compound; space group; system; method; result; lab value
GaS; R-3m; -; PBE+D3(BJ); "lattice parameter along the a axis 3.616 angstrom; unit cell dimension c 23.08 angstrom; ρ_calc 3.880 g/cm³; avg. NN distance r_NN 2.358 angstrom; shortest S–X distance (X in the first shell) 2.358 angstrom; largest S–ligand distance in the first coordination shell 2.358 angstrom"; "a = 3.605, c = 23.45 Å (3-layer polytype, powder X-ray diffraction); GaS (P63/mmc): density 3910 kg/m³"
rhombohedral Ni₃Fe; R3̄m; pressure: 3 GPa; PBEsol; "lattice parameter along the a axis 2.446 angstrom; unit cell dimension c 24.08 angstrom; ρ_calc 9.256 g/cm³; avg. NN distance r_NN 2.446 angstrom; shortest Fe–X distance (X in the first shell) 2.446 angstrom; largest Fe–ligand distance in the first coordination shell 2.453 angstrom"; -